{"formula": "Ba₃Tb₂P₄S₁₆", "sg": "Pbcn, no. 60", "xc": "RPBE", "remark": "4f levels left out", "computed smallest direct band-gap energy Eg,dir [eV]": 2.51}
{"formula": "CsYHgSe₃", "sg": "Cmcm, no. 63", "xc": "B3LYP", "computed electronic band gap [eV]": 2.6, "expt.": "band gap 2.54 eV (single crystal, (001) face, single-crystal optical absorption)"}
{"formula": "AlV4S8", "sg": "F-43m", "xc": "AM05", "spin magnetic moment of V [Bohr magnetons]": 0.09}
{"formula": "rock salt thorium nitride", "xc": "PBE", "E_form [eV/atom]": -1.5, "expt.": "formation enthalpy -391.2 kJ/mol (298 K)"}
{"formula": "AsSeI", "sg": "P2₁/c, no. 14", "xc": "vdW-DF3-opt2", "remark": "it relaxed far from the starting structure", "atomic volume [Å3/atom]": 29, "expt.": "volume 30.09 Å³/atom (diffraction)"}
{"formula": "KFeO2", "sg": "Pbca", "xc": "B3LYP", "a-axis lattice constant [Å]": 5.675, "lattice constant b [Å]": 11.378, "unit cell dimension c [Å]": 16.017, "expt.": "a = 5.6, b = 11.26, c = 15.941 Å (320 K, neutron powder diffraction, on the paper's own axes)"}
{"formula": "CrB-type ZrNi", "xc": "RPBE", "vL [km s⁻¹]": 4.95, "transverse sound velocity vt [km s⁻¹]": 2.21, "TD [K]": 282, "expt.": "Debye temperature 270 K (CrB type)"}
{"formula": "Ba₂Cu₃O₄Cl₂", "sg": "I4/mmm, no. 139", "xc": "PBE", "a-axis lattice constant [Å]": 5.542, "unit cell dimension c [Å]": 14.446, "expt.": "a = 5.519, c = 13.834 Å (single crystal, single-crystal X-ray diffraction)"}